Calculations on β-trisilicon tetranitride in P6$_{3}$/m with PBEsol+D3(BJ) (remark: doubtful: it includes the strain energy of another functional's geometry) yield a ΔE$_{f}$ of -1.33 eV/atom. As measured, it has a formation enthalpy of -828 kJ/mol (powder, 298.15 K, fluorine combustion calorimetry).
Calculations on Y$_{2}$GaAlN$_{4}$ in Imma (Imma order with 46% unlike pairs) with AM05 (remark: doubtful: it includes the strain energy of another functional's geometry) yield a ΔE$_{f}$ of -1.05 eV/atom.